Computed values

Measurements on ZnTe (P63mc) find a band gap of 2.3 eV (nanostructure, micro-photoluminescence of single nanowires at room temperature). Calculations on hexagonal zinc telluride in #186 (under 1.5 GPa pressure) with LDA yield a calculated smallest direct gap of 1.260 eV. With GW (G0W0@PBE), we obtain for rhombohedral NaNCSe in #160 a calculated smallest direct gap of 5.738 eV. Calculations on trigonal AlGaSb2 in #156 with HSE06@PBE yield a calculated smallest direct gap of 0.729 eV. With HSE06@PBE, we obtain for tetragonal AlIn2P3 in #119 a calculated smallest direct gap of 2.095 eV. With PBE0@PBE, we obtain for NaSbN2 in R-3m a calculated smallest direct gap of 3.730 eV. In the lab, LiO (P63/mmc) at ambient pressure shows an optical gap of 3.0 eV (powder, 295 K, UV/Vis diffuse reflectance). With GW (G0W0@PBE), we obtain for hexagonal lithium peroxide (under 4.5 GPa pressure) a calculated smallest direct gap of 5.434 eV. Experiment gives unstrained SiC (3C, F-43m) a smallest direct gap of 5.8 eV (X5v-X1c critical point transition, assigned with band calculation, reflectivity). With PBEsol, we obtain for 2H-silicon carbide in #186 (-1.5% (0001) biaxial strain) a calculated smallest direct gap of 4.052 eV. Experimentally, unstrained BaF2 (fluorite, Fm-3m) has a smallest direct gap of 11.0 eV (single crystal, Γ15-Γ1 interband transition, above exciton peak, reflection spectra). With MS2, we obtain for frankdicksonite (barium fluoride) (uniaxial strain ε = +3% along [110]) a calculated smallest direct gap of 7.186 eV. Calculations on cristobalite-type BAsO4 in I-4 (at 10 GPa) with vdW-DF-cx yield a calculated smallest direct gap of 4.719 eV. Measurements on unstrained InP (F-43m) find a band gap of 1.34 eV (298 K). Calculations on ZB indium(III) phosphide (ε = -2.25% along [001], all other strain components zero) with GW (G0W0@LDA) yield a calculated smallest direct gap of 1.315 eV. Experiment gives CsBr (Pm-3m) at ambient pressure a band gap of 7.3 eV. Calculations on CsCl-type cesium bromide (under 8 GPa pressure) with PBE0 yield a calculated smallest direct gap of 6.041 eV. With r2SCAN+D3(BJ), we obtain for InAl2As3 in I-4m2 a calculated smallest direct gap of 1.608 eV. With HSE06@PBE, we obtain for tetragonal AlIn2N3 in #119 (uniaxial strain ε = +1.2% along [001]) a calculated smallest direct gap of 1.463 eV. Calculations on half-Heusler PtScSb with GW (G0W0@PBEsol) yield a calculated smallest direct gap of 0.942 eV. Calculations on tetragonal YGaN2 in #115 with WC yield a calculated smallest direct gap of 1.730 eV. With HSE06, we obtain for rock-salt lithium hydride (under 20 GPa pressure) a calculated smallest direct gap of 3.756 eV. With GW (G0W0@PBE), we obtain for tetragonal AlB2P3 in #119 a calculated smallest direct gap of 1.505 eV. With PBEsol, we obtain for tetragonal Ga2PSb in #115 (remark: doubtful: the gap is so narrow that the bands may be crossed or inverted) a calculated smallest direct gap of 0.094 eV. Experimentally, BP (F-43m) has a smallest direct gap of 4.25 eV (film, photo- and electroreflectance). Calculations on c-boron phosphide (-4.5% (111) biaxial strain) with PBE0 yield a calculated smallest direct gap of 4.197 eV. Calculations on rock-salt MgS in Fm-3m with GW (G0W0@PBE) yield a calculated smallest direct gap of 5.274 eV. With PBE0@PBE, we obtain for hexagonal potassium peroxide (KO) in #194 a calculated smallest direct gap of 5.107 eV. Calculations on cubic Al3InAs4 in #215 with GLLB-SC yield a calculated smallest direct gap of 2.370 eV. Measurements on unstrained SnS2 (CdI2 type, P-3m1) find a smallest direct gap of 2.88 eV (single crystal, forbidden direct transitions, optical absorption). With HSE06, we obtain for berndtite (tin(IV) sulfide) in #164 (-3% (0001) biaxial strain) a calculated smallest direct gap of 2.680 eV. Calculations on layered RhLiO2 with PBE yield a calculated smallest direct gap of 1.341 eV. When unstrained SrS (NaCl type, Fm-3m) is measured, the smallest direct gap is 4.83 eV (single crystal, 2 K, direct gap at X point). Calculations on cubic strontium sulphide (SrS) in #225 (at the lattice parameters of BaS) with revTPSS yield a calculated smallest direct gap of 2.925 eV. In experiments on AlGaO3 (alloy, R-3c), the band gap is 6.45 eV (film, XPS energy-loss onset). With PBE+D3(BJ), we obtain for rhombohedral AlGaO3 in #160 (-1% (0001) biaxial strain) a calculated smallest direct gap of 2.051 eV. Experiment gives BN (hexagonal (layered), P63/mmc) a smallest direct gap of 6.42 eV (film, 300 K, photocurrent excitation spectroscopy). With PBEsol, we obtain for BN in F-43m (at 4 GPa) a calculated smallest direct gap of 8.848 eV. Experimentally, AlN (P63mc) has a band gap of 6.2 eV (2H, direct). With HSE06, we obtain for wurtzite AlN in P63mc a calculated smallest direct gap of 5.486 eV. Measurements on RbBr (Fm-3m) find a band gap of 7.5 eV (at an uncertain temperature). With LAK, we obtain for CsCl-type rubidium bromide a calculated smallest direct gap of 5.129 eV. As measured, unstrained BeTe (F-43m) has a smallest direct gap of 4.1 eV (298 K). Calculations on cubic beryllium telluride (BeTe) in #216 (+2.4% (110) biaxial strain) with RPBE yield a calculated smallest direct gap of 3.390 eV. In experiments on unstrained InN (wurtzite, P63mc), the band gap is 0.7 eV (298 K, approximate). With HSEsol, we obtain for hexagonal indium(III) nitride (+4.5% (0001) biaxial strain) (remark: doubtful: the step to a band edge, which was taken from another method's bands, may not hold here) a calculated smallest direct gap of 0.358 eV. Measurements on unstrained AlSb (zincblende, F-43m) find a smallest direct gap of 2.3 eV (295 K, critical point E0, electroreflectance). Calculations on cubic aluminum antimonide (AlSb) in #216 (uniaxial strain ε = +3% along [110]) with PBE+D3 yield a calculated smallest direct gap of 1.167 eV.